ordered Cu2ZnGeSe2.5S1.5 (P1) by GW (G₀W₀@HSE06) -> theoretical band gap 1.46 eV
SnRh3 (Pm-3m) by r2SCAN -> electron-phonon coupling constant λ 0.462, electrons' mean free path at 300 K 4.454 nm
Hg3BeS4 (I-42m), +1% biaxial strain parallel to (001) by HSE06 -> theoretical band gap 1.38 eV
Al2Ru5 (R-3m) by HSE06 -> density of states within about 0.2 eV of the Fermi level 0.529 states/eV per atom, spin polarisation near the Fermi level 60.08 %, largest spin moment on one atom 1.896 μB
SrMgCu2Ag2 (P-3m1) by r2SCAN (remark: without LO-TO splitting) -> top optical phonon 210 cm⁻¹
PbCs2Br4 (C2/m) by LDA (remark: doubtful: it includes the strain energy of another functional's geometry) -> energy of formation -1.66 eV per atom
Au4Zn3Ca (P4/mmm) by HSE06 -> lowest optical phonon at the zone centre (negative if imaginary) -25.96 cm⁻¹
MnBeZn2O4 (I-42m), -2.4% uniaxial strain along [110] by PBEsol+DMFT -> largest lasting moment of a d shell in the paramagnet 4.815 μB, largest instantaneous moment of a d shell 4.834 μB
LuSc2LaO6 (P3m1) by HSE06+BSE -> refractive index at 589 nm with excitons 2.151
InY2CaN (P4/mmm) by PBEsol -> density of states within about 0.2 eV of the Fermi level 0.232 states/eV per atom, shear modulus (Hill average) 63.93 GPa, Young's modulus (Hill average) 151.9 GPa, elastic constant C11 170.2 GPa, elastic constant C12 50.48 GPa, elastic constant C13 37.18 GPa
Ag3K3P2 (R-3m), at the lattice parameters of K3Ag3As2 by DD-r²SCANH+SOC -> theoretical smallest direct gap 2.184 eV
Nb4Ti3Mo2 (P-3m1) by PET-OMAD-S (machine-learned potential) -> bulk modulus 150 GPa
In2Ga2PAs3 (R3m), at 1 GPa by PBEsol -> volume 24.3 Å³ per atom
AlInScN3 (P3m1), -1.5% [1-100] uniaxial strain by TPSS -> energy relative to the unstrained cell 2.703 meV/atom, uniaxial stress, positive in tension -5.041 GPa
GaCoMn2 (F-43m), +1.2% biaxial strain parallel to (001) by HSE06 -> theoretical band gap 0.00 eV [experimental value: unstrained GaCoMn2 (F-43m): band gap 0 eV (metallic, no gap)]
Ba2GaAl (R3m), +3% biaxial strain in the (0001) plane by LDA -> volume 38.7 Å³ per atom
YMg2As2 (P-3m1) by PBEsol (remark: without LO-TO splitting) -> top optical phonon 285 cm⁻¹
LiSiNO (Pmmn) by PBEsol -> bulk modulus 171 GPa
CaBa2Te3 (P-3m1) by LMBJ -> mean electron mass 0.44 electron masses
AlGaZnTa (I-4m2) by HSE06 -> lowest optical phonon at the zone centre (negative if imaginary) 114.1 cm⁻¹
lanthanum copper oxysulfide (P4/nmm) by DD-RSH-CAM+SOC -> theoretical band gap 3.69 eV [experimental value: optical gap 3.1 eV (reflectivity)]
SnZrFeLiO6 (R3) by evGW0@r²SCAN (remark: not the ground state) -> theoretical band gap 4.49 eV
Ti3O (R-3c) by PBEsol+U -> volume 14.2 Å³ per atom [experimental value: Ti3O (P-31c): volume 13.72 Å³/atom (diffraction)]
MgSc2Se4 (R3m) by HSE06 -> energy of formation -1.65 eV per atom